Calculations on Mg replacing In (MgIn) in CInTi2 MAX phase (1 in 8) with r2SCAN yield an average DOS within approximately ±0.4 eV of the Fermi level of 0.383 states/eV per atom. With PBE+D2, we obtain for a sheet of As2O3 in Fdd2 (2 layers) an electron affinity of 2.4 eV. Calculations on B1 sodium bromide with PBE yield a cell parameter a of 6.022 Å, a crystallographic density Dx of 3.129 g/cm³, a mean distance to the closest neighbouring atom of 3.011 Å and a smallest interatomic separation of 3.011 Å. Experiment gives NaBr (Fm-3m) a = 5.973 Å (299 K, X-ray diffraction) and a density of 3.2 g/cm³ (cubic, 298 K). Calculations on rock-salt lead monotelluride in Fm-3m with PBEsol yield an average volume per atom of 35 Å³ per atom. Measurements on PbTe (Fm-3m) find a volume of 33.73 Å³/atom (diffraction). With PET-OMat-S (machine-learned potential), we obtain for Pb replacing Mo (PbMo) in CoMoSi in F-43m (1 in 8) a substitution energy E_sub of 1.3 eV. Calculations on GeS4Sn in P2/m with PET-MAD-S 1.6+D3(BJ) (machine-learned potential) yield an E_form of -0.5 eV atom⁻¹. With PBE, we obtain for CsI2Rb in R-3m a direction-averaged hole mass mh (harmonic mean) of 1.294 m_e, a G_VRH of 4.41 GPa, an E_Hill of 11.35 GPa, an elastic stiffness coefficient c11 of 14.36 GPa and an elastic stiffness coefficient c12 of 5.05 GPa. With r2SCAN+SOC, we obtain for ClCs2F5Pt in I4mm an average volume per atom of 22 Å³ per atom. Calculations on Mn substituting for Zn (site 4 of 4) in CdZn2O3 in Cm (12.5% Mn) with r2SCAN yield a cell parameter a of 12.33 Å, a lattice constant b of 3.353 Å, a unit cell dimension c of 7.998 Å, an average bond length at the dopant site (4 nearest neighbors) of 2.024 Å and a per-atom volume change ΔV/V0 of 0.910 %. Calculations on the (111) surface plane of Au3Li in Pm-3m (9.2 Å film) with PBE (remark: doubtful: it includes the strain energy of another functional's geometry) yield a specific surface energy of 0.8 J/m². With LDA, we obtain for a free-standing 2D crystal of HfSe6TaZr in Cm (1 layer) (remark: doubtful: it includes the strain energy of another functional's geometry) an E_form of -1.1 eV atom⁻¹. With PBEsol, we obtain for Pt3Se4S2 in R3 (remark: doubtful) an average DOS within approximately ±0.4 eV of the Fermi level of 0.207 states/eV per atom.